DFT results

DFT-LDA gives cubic cesium cadmium tribromide a mean atomic volume of 32.0 Å^3/atom. Experiment gives it a volume of 30.28 Å³/atom (diffraction).

PET-OMat-S (machine-learned potential) gives Fe2Co3Ni3 (P-4m2) a K0 of 175 GPa.

DFT (PBE) gives CdZnO2 (Cm) ((001)-plane biaxial strain: -1.5%) a longest O bond length in the first coordination shell of 2.253 angstrom and a perpendicular strain ε⊥ along the (001) normal of 1.729 %.

DFT (PBE) gives SiO2 (silicon(IV) oxide) (I-4) ((110)-plane biaxial strain: -0.75%) a mean atomic volume of 16.4 Å^3/atom. In experiments on unstrained SiO2 (P3121), the volume is 12.58 Å³/atom (diffraction).